Computed values

Calculations on rock-salt AgBr with r²SCAN yield an a-axis length of 5.783 Å. Measurements on it find a = 5.77 Å (sodium chloride structure, 298 K).

Calculations on Be3N2 (P63/mmc) with HSE yield an a-axis length of 2.828 Å, a cell length c of 9.698 Å, a density ρ of 2.721 g/cm3, an average distance from each atom to its closest neighbor of 1.680 Å and a closest atom–atom distance of 1.633 Å. Experimentally, it has a = 2.841, c = 9.693 Å (diffraction) and a density of 2.71 g/cm³ (β, hexagonal, theoretical (X-ray) density).

With r²SCAN, we obtain for Sc4PtAu3 (Pmmm) an a-axis length of 3.366 Å, a unit-cell parameter b of 4.750 Å and a cell length c of 9.481 Å.

With GGA-PBEsol, we obtain for Mn3Al4 (I4/mmm) an a-axis length of 2.934 Å and a cell length c of 20.22 Å.

Calculations on Mg8SiSn3 (Pm-3m) with r²SCAN yield an a-axis length of 6.656 Å.

Calculations on Zr4AuIn3 (P4/mmm) with r²SCAN yield an a-axis length of 3.134 Å, a cell length c of 17.33 Å, a density ρ of 8.839 g/cm3, an average distance from each atom to its closest neighbor of 3.076 Å and a closest atom–atom distance of 2.978 Å.

With GGA-PBEsol, we obtain for an iridium substitutional on platinum (IrPt) (next to 3 Ni and 9 Pt) in Pt3Ni4 (R-3m) (8.33% Ir) an a-axis length of 2.648 Å, a cell length c of 43.98 Å, an average distance from the dopant site to its 12 nearest neighbors of 2.667 Å and a relative variation of the volume per atom of -0.241 %.

Calculations on an aluminum substitutional on boron (AlB) in SrPt2B (P3212) (1 in 9) with r²SCAN yield an a-axis length of 5.764 Å, a cell length c of 7.481 Å, an average distance from the dopant site to its 4 nearest neighbors of 2.407 Å and a relative variation of the volume per atom of 2.292 %.

With GGA-PBEsol, we obtain for a tin substitutional on lead (SnPb) (next to 2 Se and 4 Te) in Pb4Cd3SeTe6 (C2/m) (12.5% Sn) an a-axis length of 14.47 Å, a unit-cell parameter b of 4.394 Å, a cell length c of 13.11 Å, an average distance from the dopant site to its 6 nearest neighbors of 3.094 Å and a relative variation of the volume per atom of -0.587 %.

With r²SCAN, we obtain for Ba3CaAu (R-3m) an a-axis length of 9.123 Å and a cell length c of 11.22 Å.

With GGA-PBEsol, we obtain for U2PtC2 (I4/mmm) an a-axis length of 3.481 Å, a cell length c of 12.38 Å, a density ρ of 15.39 g/cm3, an average distance from each atom to its closest neighbor of 2.160 Å and a closest atom–atom distance of 2.087 Å.

Calculations on a zinc substitutional on silicon (ZnSi) in wurtzite-derived BeSiN2 (1 in 8) with HSE yield an a-axis length of 5.034 Å, a unit-cell parameter b of 5.741 Å, a cell length c of 4.681 Å, an average distance from the dopant site to its 4 nearest neighbors of 1.954 Å and a relative variation of the volume per atom of 2.110 %.

Calculations on a zirconium substitutional on scandium (ZrSc) (next to 9 Ag and 1 Au) in Sc2AuAg3 (P4mm) (1 in 8) with r²SCAN yield an a-axis length of 3.544 Å, a cell length c of 8.852 Å, an average distance from the dopant site to its 10 nearest neighbors of 2.921 Å and a relative variation of the volume per atom of 0.248 %.

Calculations on a zinc substitutional on titanium (ZnTi) in L21 TiCu2Al (1 in 8) with r²SCAN yield an a-axis length of 5.972 Å, an average distance from the dopant site to its 8 nearest neighbors of 2.527 Å and a relative variation of the volume per atom of -0.401 %.

Calculations on a phosphorus substitutional on arsenic (PAs) (site 2 of 3) in Al7As3Sb4 (R3m) (1 in 12) with r²SCAN yield an a-axis length of 4.214 Å, a cell length c of 72.31 Å, an average distance from the dopant site to its 4 nearest neighbors of 2.467 Å and a relative variation of the volume per atom of -0.367 %.

Calculations on a zinc substitutional on aluminum (ZnAl) in InAlS2 (Ima2) (1 in 8) with r²SCAN yield an a-axis length of 6.881 Å, a unit-cell parameter b of 9.042 Å, a cell length c of 6.091 Å, an average distance from the dopant site to its 4 nearest neighbors of 2.324 Å and a relative variation of the volume per atom of -1.138 %.

With r²SCAN, we obtain for Cd substituting for Ga (site 1 of 2) in Cu11Ga3 (Pm) (1 in 6) an a-axis length of 4.460 Å, a unit-cell parameter b of 4.225 Å, a cell length c of 9.354 Å, an average distance from the dopant site to its 12 nearest neighbors of 2.651 Å and a relative variation of the volume per atom of 1.637 %.

With r²SCAN, we obtain for a gallium substitutional on aluminum (GaAl) (site 4 of 5) in Ag2Cu5Al5 (P3m1) (5% Ga) an a-axis length of 2.788 Å, a cell length c of 25.32 Å, an average distance from the dopant site to its 12 nearest neighbors of 2.731 Å and a relative variation of the volume per atom of 0.054 %.

With r²SCAN, we obtain for a cadmium substitutional on zinc (CdZn) in chalcopyrite ZnGeP2 (I-42d) (1 in 10) an a-axis length of 5.475 Å, a cell length c of 10.75 Å, an average distance from the dopant site to its 4 nearest neighbors of 2.511 Å and a relative variation of the volume per atom of 1.254 %.

With GGA-PBEsol, we obtain for Ni substituting for Pt in CePt2 (Fd-3m) (1 in 16) an a-axis length of 7.615 Å, an average distance from the dopant site to its 6 nearest neighbors of 2.615 Å and a relative variation of the volume per atom of -1.165 %.

With r²SCAN, we obtain for In2GaAl2As5 (I-4m2) an a-axis length of 4.127 Å and a cell length c of 29.31 Å.

With GGA-PBEsol, we obtain for PbMn2O6 (P-31m) (remark: not the ground state) an a-axis length of 4.919 Å, a cell length c of 4.641 Å, a density ρ of 7.052 g/cm3, an average distance from each atom to its closest neighbor of 1.907 Å and a closest atom–atom distance of 1.865 Å.

Calculations on La3Au4Sn2 (C2/m) with r²SCAN yield an a-axis length of 11.45 Å, a unit-cell parameter b of 4.725 Å, a cell length c of 9.213 Å, a density ρ of 10.44 g/cm3, an average distance from each atom to its closest neighbor of 2.919 Å and a cell angle beta (conventional cell) of 113.0 deg.

With r2SCAN+D3(BJ), we obtain for a phosphorus substitutional on selenium (PSe) in GeSe2 (C2/m) (1 in 24) an a-axis length of 11.03 Å, a unit-cell parameter b of 6.130 Å, a cell length c of 6.191 Å, an average distance from the dopant site to its 2 nearest neighbors of 2.325 Å and a relative variation of the volume per atom of -0.780 %.